Ag1 Bi1 Cl2 O1 (Cmcm), 2D form, layer count 1 by PET-MAD-S 1.6+D3(BJ) (machine-learned potential) => cleavage energy 1.02 J/m²
CsBiO3 (Pm-3m) by DFT (PBEsol) => bulk modulus B0 88 GPa
O3-KCrS2(11-20), 5.4 Å thick layer by DFT (PBEsol) => surface energy per unit area 0.60 J/m²
AlB2-type TiB2 (P6/mmm), neutral N interstitial, 24-atom cell, Ti-rich by DFT (PBE) => E_form 4.72 eV
Ga2 In4 S1 Se5 (Cm) by PET-MAD-S 1.6+D3(BJ) (machine-learned potential) => average volume per atom 27.0 Å³ per atom
Bi1 Br4 I2 In1 (P1), 2D form, N = 2 layers by r2SCAN meta-GGA => computed energy gap 2.41 eV
Ge1 Pt2 Si1 Ti2 (P-4m2), neutral Pt-on-Ge antisite defect, 48-atom supercell at -0.75% equibiaxial strain parallel to (001), pure elements as reservoirs by DFT-LDA (remark: doubtful: it includes the strain energy of another functional's geometry) => E_form 2.55 eV
α-ZnP2 (P43212) by DFT (PBEsol) => computed energy gap 1.34 eV [observed: band gap 2.22 eV (roughly, an indirect gap, at 4.2 K, by optical absorption, on a single crystal)]
stishovite (SiO2) (P4_2/mnm), (100)-oriented surface, 12.7 Å thick layer by PBE+D3 (remark: doubtful: it includes the strain energy of another functional's geometry) => surface energy per unit area 1.33 J/m² [observed: SiO2 (phase not stated): mean surface energy 0.307 J/m² (silica)]
C3 Nb1 Ta2 (Immm), neutral Ta-site vacancy, 30 atoms per supercell by DFT (PBE) => average DOS within approximately ±0.4 eV of the Fermi level 0.272 states/eV per atom
Na2 O3 Se1 (P321), neutral Se-site vacancy, 36-atom supercell, elemental reference states by DFT (PBEsol) => E_form 7.68 eV
Ca1 F4 Sr1(11-20) (R-3m), 4.0 Å thick layer by RPBE+D3 => E_vac − E_VBM 6.97 eV
C1 Hf1 N1 Zr1 (R3m), neutral interstitial H, 28 atoms per supercell by DFT-LDA => maximum displacement of a host atom from its unrelaxed position 0.093 Å
Ga2 N3 Sc1 (Cmc2_1) by DFT (PBEsol) => density 5.128 g/cm^3, mean nearest-neighbour distance 1.971 Å, a-axis lattice constant 9.913 Å, lattice constant b 5.724 Å, lattice parameter c 5.169 Å, avg. distance from Ga to its 4 NNs 1.952 Å
CoSbO4 (Imma), (110) surface, 4.2 Å film by DFT (PBEsol) => surface energy per unit area 1.04 J/m²
Bi1 S1 Sb1 Te2 (R3m), 2D form, N = 2 layers by HSE06 hybrid DFT => computed direct gap Eg,dir 0.807 eV
β-GaSe, 2D form, layer count 1 by DFT-LDA => E_vac − E_VBM 6.07 eV [observed: GaSe (P-6m2): ionisation energy 5.4 eV (ultraviolet photoemission in ultrahigh vacuum)]
C, substitutional Si impurity in a sheet, 1.85% Si substitution by LAK => workfunction 4.20 eV
wurtzite GaSb(10-10) (P6_3mc), 3.8 Å thick layer by DFT (PBE) => conduction band minimum below the vacuum level 3.79 eV [observed: GaSb (zinc blende, F-43m): electron affinity 4.06 eV]
wurtzite CdTe (P63mc), (10-10) surface, 7.9 Å film by WC => computed direct gap Eg,dir 1.456 eV [observed: CdTe (P63mc): band gap 1.47 eV (film, UV-Vis absorption)]
Nb1 O3 Pb1 (Pm-3m) by r2SCAN meta-GGA => average volume per atom 13.4 Å³ per atom
Rb4PdPtC4 (C2/m), (010) surface, 10.7 Å film by r2SCAN meta-GGA => computed energy gap 1.19 eV
orthorhombic BaH2(001), 11.6 Å thick layer by DFT (PBE) => computed direct gap Eg,dir 2.662 eV
Nb1 Si4 W1(100) (C2/m), 8.0 Å thick layer by DFT (PBEsol) => surface energy per unit area 2.33 J/m²